| formula | symmetry | system | theory | computed E_gap [eV] | experiment |
|---|---|---|---|---|---|
| Pt3Ti3Ge2Si (100) | #119 | 4.2 Å film | PBE | 0.00 | - |
| LiNaS | F-43m | - | PBE0@PBE | 4.76 | - |
| tsumgallite (HGaO2) | - | - | HSE06@PBE | 5.36 | HGaO2 (α, orthorhombic, Pnma): optical gap 5.27 eV (direct allowed, sol-gel film on quartz annealed at 300 C, UV-VIS absorption) |
| NbGe2 (001) | #139 | 12.7 Å film | PBEsol | 0.00 | bulk NbGe2 (phase not stated): band gap 0 eV (metallic, no gap) |
| ScInN2 | P4/mmm | (110) surface, 9.1 Å film | HSE06 | 0.98 | - |
| CaCO (100) | #107 | 9.0 Å film | PBE+D3 | 0.00 | - |
| LiGeSiN3 | #8 | - | PBE0@PBE | 5.66 | - |
| Ca12N4As3P | #6 | - | PBE | 0.98 | - |
| ZnHgSSe (11-20) | #156 | 4.0 Å film | PBEsol | 2.12 | - |
| rock-salt InSe | Fm-3m | - | PBEsol | 0.00 | InSe (phase not stated): band gap 1.3 eV (298 K, direct, bulk) |
| CrSn2 | - | (0001) film, about 10 Å thick, with W for the outermost Cr | PBE | 0.00 | - |
| antiperovskite AlLa3C | - | - | PBE | 0.00 | - |
| Ga2TeSe | #156 | - | r2SCAN | 0.75 | GaTe0.5Se0.5 (alloy, monoclinic, C2/m): band gap 1.8 eV (nanostructure, photoluminescence) |
| orthorhombic tridymite (SiO2) | #20 | - | PBE | 5.46 | SiO2 (amorphous): band gap 8.9 eV (approximate) |
| Zr3ScSi4 (100) | #44 | 3.8 Å film | LDA | 0.00 | - |
| SrSO3 (010) | #11 | 15.7 Å film | vdW-DF2 | 3.87 | - |
| ZrHfSrBaO6 | #82 | - | mBJ | 4.74 | - |
| antiperovskite InCo3N | - | - | r2SCAN | 0.00 | - |
| Sc2AlGaO6 | Cm | - | r2SCAN | 4.51 | - |
| AgPt (11-20) | #187 | 5.6 Å film | PBE | 0.00 | - |
| Al3PAsSb (11-20) | #156 | 4.1 Å film | HSE06+D3(BJ) | 2.58 | - |
| InGaS2 | P-3m1 | sheet, 3 layers | HSE06@PBE | 2.20 | - |
| Ta2O5 (010) | #65 | 6.6 Å film | PBE | 1.91 | bulk Ta2O5 (phase not stated): band gap 4.0 eV |
| NbNi2In | P4/mmm | - | PBEsol | 0.00 | - |
| B20 RhGe (001) | - | 12.1 Å film | r2SCAN | 0.00 | bulk RhGe (P213): band gap 0 eV (metallic, no gap) |
| InSbTe2Se | - | sheet | PBEsol | 0.48 | - |
| AlH3 | #58 | - | HSE06@PBE | 4.25 | AlH3 (R-3c): optical gap 3.72 eV (powder, UV-vis diffuse reflectance absorption edge) |
| Al3P2As (100) | #31 | 5.9 Å film | HSE06@PBE | 1.01 | - |
| Hg2Na (10-11) | #191 | 10.7 Å film | PBEsol | 0.00 | bulk Hg2Na (hexagonal, P6/mmm): band gap 0 eV (a metal, no gap) |
| β-quartz GeO2 | P6222 | - | PBEsol | 3.21 | GeO2 (rutile, P42/mnm): band gap 4.68 eV |
| rock-salt ScN (001) | #225 | 18.1 Å film | PBE+D2 | 0.00 | bulk ScN (Fm-3m): band gap 0.9 eV |
| m-HfO2 (001) | - | 5.2 Å film | HSE06@PBE | 6.03 | bulk HfO2 (monoclinic, P21/c): band gap 5.7 eV |